Simulation summary

crystal  symmetry  case  measured  theory  remark  result
ordered ZnSe0.5S0.5  P3m1  4/4 superlattice  -  GGA-PBEsol  -  volume 20.8 Å³/atom
ordered Hf0.5Zr0.5CrCN  P3m1  1/1 superlattice  -  PW91  not the ground state  net magnetic moment 0.41 μB/atom
PdRuFe4  Cmmm  1/1 superlattice  -  GGA-PBEsol  -  density of states within about 0.4 eV of the Fermi level 0.963 states/eV per atom; spin polarisation near the Fermi level -15.94 %; largest spin moment on one atom 2.772 μB
L10 NiFe  -  -  NiFe (alloy, Fm-3m): ordered moment = 2.6 μB (for Fe, neutron diffuse scattering)  PW91  -  density of states within about 0.4 eV of the Fermi level 0.705 states/eV per atom; spin polarisation near the Fermi level -48.73 %; largest spin moment on one atom 2.758 μB
BaSrO4  P4/mmm  1 + 1 superlattice  -  SevenNet-0 (machine-learned potential)  -  volume 16.0 Å³/atom
CoPd  R-3m  1/1 superlattice  -  GGA-PBEsol  -  volume 12.8 Å³/atom
AgCu3Ni2AlSn  Pmm2  2/2 superlattice  -  r²SCAN  -  density of states within about 0.4 eV of the Fermi level 0.431 states/eV per atom
antifluorite sodium oxide  -  -  volume = 14.25 Å³/atom (diffraction)  r²SCAN  -  volume 13.8 Å³/atom
Ce2TeI2  -  atomically thin sheet, parallel bilayer, I-on-Te stacking  -  PBE+D3(BJ)  -  lattice constant a 4.349 Å; mean distance to the nearest neighbour 3.145 Å; height between the outermost atoms 18.58 Å; spacing of the two layers' centres 10.91 Å
fcc cobalt  -  -  saturation moment per atom = 1.74 μB (fcc, saturation magnetization)  r²SCAN  -  net magnetic moment 1.84 μB/atom
Mn2Fe2CoNi  P4mm  1/1 superlattice  -  GGA-PBEsol  -  formation energy 0.12 eV/atom
Fe2CoPt3NiRh  Pmm2  1/1 superlattice  -  GGA-PBE  -  net magnetic moment 1.27 μB/atom
molybdenum ditelluride  -  atomically thin sheet, 2L, θ = 180°, Te atop Mo  -  rev-vdW-DF2  -  ionization energy 5.09 eV
calcium chloride  -  atomically thin sheet, 2L, parallel orientation, Cl eclipsing Cl  -  HSE06@PBE  -  ionization energy 9.07 eV
GeSb2Te4  -  sheet, two layers, turned 180°, Te over Te  -  TPSS  doubtful  work function 4.16 eV
ZrTiNbN3  P3m1  -  -  r²SCAN  -  volume 10.8 Å³/atom
HfZrCN  C2/m  1/1 superlattice  -  GGA-PBE  -  density of states within about 0.4 eV of the Fermi level 0.247 states/eV per atom
MoSe2  -  sheet  -  PBE+D2  doubtful: it includes the strain energy of another functional's geometry  formation energy -0.58 eV/atom
AgPt  P4/mmm  1 + 1 superlattice  -  GGA-PBEsol  -  volume 15.7 Å³/atom
ordered SnTe0.5S0.5Se  Cm  1/1 superlattice  -  PBE+D3(BJ)  -  density of states within about 0.4 eV of the Fermi level 0.226 states/eV per atom
Pb2Cd2Se2TeS  Pm  1 + 1 superlattice  -  r²SCAN  -  mean electron effective mass 0.20 m_e
WSSe  -  atomically thin sheet, parallel bilayer, S-on-W stacking  -  HSE06@PBE  doubtful  ionization energy 4.52 eV
ZnMnSeS  P3m1  4/4 superlattice  -  GGA-PBE  -  largest spin moment on one atom 4.357 μB
SnSiCS  -  atomically thin sheet, 2L, θ = 180°, Sn atop S  -  DFT-LDA  doubtful  electron affinity 3.58 eV